Computed values

formula; symmetry; system; theory; remark; result; lab value
Ni; -; spin polarization neglected; TPSS; doubtful: it includes the strain energy of another functional's geometry; energy relative to the ferromagnetic start 64.64 meV per Ni atom; -
ZrSiS; P4/nmm; +1.6% biaxial strain in (110), no Poisson relaxation; DFT (PBEsol); without LO-TO splitting; highest zone-center phonon 370 cm-1; unstrained ZrSiS (tetragonal PbFCl-type, P4/nmm): highest zone-centre phonon = 347 cm⁻¹ (single crystal, 300 K, Raman spectroscopy)
NaSb₂NbO₆; P4mm; -; MACE-MPA-0+D3(BJ) (machine-learned potential); -; volume 14.5 Å³/atom; -
Sr₂NBr; R3̄m; same cell size and shape as Sr₂NCl; DFT (PBE); -; static dielectric constant 13.9; -
Mo₃TaS₆Se₂; P3m1; -; r2SCAN meta-GGA; -; density of states within about 0.4 eV of the Fermi level 0.172 states/eV per atom; -
TiSnSe4; -; sheet, +1.6% biaxial strain in its plane; DFT (PBEsol); doubtful; density of states within about 0.2 eV of the Fermi level 0.212 states/eV per atom; -
wurtzite ZnS; -; -; DFT (PBEsol); -; bulk modulus 78 GPa; bulk modulus = 76.4 GPa (single crystal)
Ge₃TiO₈; Immm; -; DFT (PBEsol); -; hole mass (harmonic mean over directions) 1.454 m_e; -
Ba₂HfTaO₆; P4/mmm; uniaxial [001] strain of -2.4%; DFT (PBE); -; "lattice constant a 4.190 Å; lattice constant c 8.146 Å; density 8.479 g/cm³; mean distance to the nearest neighbour 2.228 Å; shortest distance from Ta to its first shell of neighbours 1.998 Å; longest distance from Ta to its first shell of neighbours 2.095 Å"; -
Ba₂ZrTiO₆; P4/mmm; biaxially strained by -0.5% in the (110) plane; PET-OMAD-S (machine-learned potential); -; volume 13.5 Å³/atom; -
Pt4GeSi3; Pm; -; DFT-LDA; -; density of states within about 0.2 eV of the Fermi level 0.234 states/eV per atom; -
fluorite-type CoSi₂; Fm3̄m; -; GFN1-xTB (tight binding); -; "shear modulus (Hill average) 42.34 GPa; Young's modulus (Hill average) 117.5 GPa; elastic constant C11 215.3 GPa; elastic constant C12 152.8 GPa; elastic constant C44 51.88 GPa; Poisson's ratio (Hill average) 0.387"; Young's modulus = 160 GPa, C11 = 225 GPa (single crystal, 298 K, ultrasonic), C12 = 138 GPa (single crystal, 298 K, ultrasonic), C44 = 84 GPa (single crystal, 298 K, ultrasonic)